| Formula | Symmetry | Case | Theory | Result | experiment |
|---|---|---|---|---|---|
| CsAlO2 | I41/amd | - | HSE06 | mass density 4.743 g/cm^3; mean NN distance 2.163 Å; lattice constant a 8.130 Å; mean distance d_avg of the 4 nearest atoms from the Cs site 3.371 Å | - |
| ordered Ta0.5Nb0.5Co3 | Fm-3m | +1% (110) biaxial strain | r2SCAN | mass density 11.00 g/cm^3; mean NN distance 2.531 Å; shortest Nb–neighbor distance in the first coordination shell 2.531 Å; first-shell Nb bond distance (max.) 2.572 Å; relative change in the (110) interplanar spacing -0.594 % | - |
| Cd6SeTe5 | R3 | - | r2SCAN | mass density 5.642 g/cm^3; mean NN distance 2.765 Å; lattice constant a 7.936 Å; lattice constant c 22.53 Å; mean distance d_avg of the 4 nearest atoms from the Cd site 2.811 Å | - |
| SnTiO3 | P21/m | - | r2SCAN | mass density 4.913 g/cm^3; mean NN distance 1.887 Å; lattice constant a 6.260 Å; unit-cell parameter b 3.670 Å; lattice constant c 6.772 Å; conventional unit-cell parameter β 111.2 deg | - |
| Pd5In | R32 | - | r2SCAN | mass density 11.45 g/cm^3; mean NN distance 2.782 Å; lattice constant a 4.836 Å; lattice constant c 13.89 Å; mean distance d_avg of the 12 nearest atoms from the In site 2.808 Å | - |
| Mg2Rh | P-3m1 | - | r2SCAN | mass density 5.143 g/cm^3; mean NN distance 2.705 Å; lattice constant a 4.497 Å; lattice constant c 5.586 Å; mean distance d_avg of the 11 nearest atoms from the Rh site 2.849 Å | - |
| Na2HgSiS2Se2 | C2 | - | r2SCAN | mass density 4.273 g/cm^3; mean NN distance 2.383 Å; lattice constant a 13.06 Å; unit-cell parameter b 5.274 Å; lattice constant c 5.767 Å; conventional unit-cell parameter β 103.6 deg | - |
| Zr3N2 | R-3m | - | r2SCAN | mass density 6.882 g/cm^3; mean NN distance 2.297 Å; lattice constant a 3.264 Å; lattice constant c 23.66 Å; mean first-shell distance at the Zr site 2.298 Å | - |
| ordered Mg0.2Hg0.8Se0.8Te0.2 | I-4m2 | - | r2SCAN | mass density 7.035 g/cm^3; mean NN distance 2.670 Å; lattice constant a 4.415 Å; lattice constant c 30.76 Å; mean distance d_avg of the 4 nearest atoms from the Mg site 2.589 Å | - |
| Co4Pt2Ni2AlSi3 | Fmm2 | - | PBEsol | mass density 9.113 g/cm^3; mean NN distance 2.303 Å; lattice constant a 7.585 Å; unit-cell parameter b 7.629 Å; lattice constant c 10.76 Å; mean Si–neighbor distance (8 nearest neighbors) 2.314 Å | - |
| ordered Zn0.25Cd0.75As2 | P-3m1 | - | r2SCAN | mass density 6.509 g/cm^3; mean NN distance 2.689 Å; lattice constant a 7.517 Å; lattice constant c 5.224 Å; mean Cd–neighbor distance (6 nearest neighbors) 2.899 Å; mean Zn–neighbor distance (6 nearest neighbors) 2.815 Å | - |
| ordered Cd0.4Zn0.6 | P-3m1 | - | r2SCAN | mass density 7.306 g/cm^3; mean NN distance 2.622 Å; lattice constant a 4.523 Å; lattice constant c 5.400 Å; mean distance d_avg of the 11 nearest atoms from the Cd site 2.858 Å | - |
| SrAs3 | C2/m | - | r2SCAN | mass density 5.087 g/cm^3; mean NN distance 2.619 Å; lattice constant a 9.655 Å; unit-cell parameter b 7.721 Å; lattice constant c 5.936 Å; conventional unit-cell parameter β 112.8 deg | a = 9.6, b = 7.65, c = 5.86 Å (295 K, powder X-ray diffraction, on the paper's own axes) |
| ScHfRu2 | Immm | - | r2SCAN | mass density 10.71 g/cm^3; mean NN distance 2.777 Å; mean Hf–neighbor distance (8 nearest neighbors) 2.778 Å | - |
| In4Al2NSb3As2 | Pm | - | r2SCAN | mass density 5.347 g/cm^3; mean NN distance 2.461 Å; lattice constant a 7.392 Å; unit-cell parameter b 4.228 Å; lattice constant c 10.36 Å; conventional unit-cell parameter β 90.33 deg | - |
| strontium dicarbide | P42/mnm | - | r²SCAN+rVV10 | mass density 3.045 g/cm^3; mean NN distance 1.720 Å; lattice constant a 4.646 Å; lattice constant c 5.643 Å; mean distance d_avg of the 2 nearest atoms from the Sr site 2.660 Å | SrC2 (I4/mmm): density 3.19 g/cm³ (pycnometry) |